DFT results

r2SCAN+rVV10 gives the (110) surface of PbAs2Te4 (C2/c) a surface energy γ of 0.31 J m⁻².
Boltzmann equation in r2SCAN+U predicts that Ba1 Cu1 O4 (P-1) (remark: without scattering by spins) has a lattice thermal conductivity anisotropy κ_max/κ_min at 300 K (r2SCAN+U, BTE) of 1.54, a lowest directional κ_L at 300 K (r2SCAN+U, phonon BTE) of 2.12 W/(m K), an orientation-averaged phonon thermal conductivity at T = 300 K from r²SCAN+U Boltzmann transport calculations of 2.64 W/(m K) and an average κ_lat (r2SCAN+U, 300 K, grain size 50 nm) of 1.7 W/(m K).
the Bethe-Salpeter equation (on r2SCAN's bands, from G0W0's gap) gives SrO2 (P3121) (gap: G0W0) a computed lowest dipole-allowed excitonic transition energy (using the G_0W_0 gap) of 4.09 eV.
HSE06 predicts that Au1 Ga5 Te8 (P-42m) has a computed bandgap energy of 0.92 eV.
r2SCAN gives As1 Li1 P2 S6 (R3) a modulus of rigidity of 9 GPa and a Young's modulus of elasticity of 23 GPa.
r2SCAN+U gives As1 O5 V1 (P4/n) a compression modulus of 42 GPa.
PBE0 gives LaZrSbO6 (P312) a static ε_r of 17.5.
r2SCAN gives Nd1 Pd1 Sn1 (P-62m) a compression modulus of 95 GPa.
r2SCAN gives KInSb4 (Fdd2) a crystallographic density D_x of 5.11 g/cm^3, a formation energy ΔE_cp relative to the most competing phases of 77 meV atom⁻¹ and a crystal binding energy relative to isolated atoms of 2.48 eV atom⁻¹.
r2SCAN gives ScZr4N5 (I4/m) a volume of 11.9 Å³/atom.
r2SCAN gives Ag5 Cr1 Ga5 Mn4 Te15 (Cm) (temperature: 300) (remark: without scattering by spins) a maximum directional lattice thermal conductivity at 300 K from the Boltzmann transport equation with r2SCAN of 1.33 W/(m K), a directionally averaged lattice thermal conductivity κ_l at 300 K for a monoisotopic composition (Peierls–Boltzmann equation, r2SCAN) of 1.19 W/(m K), a phononic thermal conductivity κ_ph parallel to the crystallographic a axis at 300 K from the BTE at the r2SCAN level of 1.32 W/(m K), a b-axis lattice thermal conductivity at 300 K from the Boltzmann transport equation with r2SCAN of 0.93 W/(m K) and a κ_ph ∥ c (300 K, BTE, r2SCAN) of 1.31 W/(m K).
PBEsol predicts that cubic BaZrO3 (Pm-3m) has a static ε_r of 74.2. Experiment gives it a static permittivity of 40 (perovskite, ceramic).
r2SCAN+rVV10 predicts that rhombohedral YOF (R-3m) has a volume of 13.0 Å³/atom. Experiment gives YOF (R-3m) a volume of 13.10 Å³/atom (diffraction).
r2SCAN+U gives Fe1 K2 O7 V2 (P-421m) a ΔE_f of -2.30 eV atom⁻¹.
r2SCANh predicts that As3 Hg1 P1 Si2 Zn1 (P1) has an electronic dielectric constant of 11.27, a frequency of the softest optical mode at the Brillouin-zone center of 55 cm⁻¹ and a highest optical phonon frequency for q → 0 including the nonanalytic term of 478 cm⁻¹.
a fit to the RPA's screening (on r2SCAN's bands) predicts that B1 P1 (P63mc) has an inverse screening length μ of 1.41 Å⁻¹.
r2SCAN predicts that Al3 Si2 (R-3m) has a computed bandgap energy of 0.00 eV.
r2SCAN predicts that Hf1 O6 Sr4 (R-3c) has a ΔE_f of -3.22 eV atom⁻¹.
BEEF-vdW against the same mixture relaxed again predicts that C2 Ca2 Re1 (Pnma) (compare: mixture) has a formation energy from competing phases (BEEF-vdW) of 91 meV atom⁻¹.
r2SCAN predicts that As2 Fe2 Mg1 (P2/c) has a ΔE_f of -0.24 eV atom⁻¹.
r2SCAN+rVV10 predicts that Pb1 S2(201) (Pa-3) (remark: perhaps lowered by a distortion) has a surface energy γ of 0.34 J m⁻².
HSE06 predicts that Eu2BN2Br (R-3m) has a computed bandgap energy of 1.68 eV.
r2SCAN+U predicts that Cd1 Np1 O4 (Cmmm) (temperature: 300) has a relative weight of four-phonon processes in the scattering of heat-conducting phonons at 300 K (r2SCAN+U Boltzmann transport) of 9.0 % and a mean free path at which the normalized cumulative κ_ph reaches 0.5 at 300 K in r²SCAN+U BTE calculations of 26.7 nm.
r2SCAN gives As2 Ge1 Si1 (P2/m) a crystallographic density D_x of 3.27 g/cm^3, a formation energy ΔE_cp relative to the most competing phases of 24 meV atom⁻¹ and a crystal binding energy relative to isolated atoms of 3.63 eV atom⁻¹.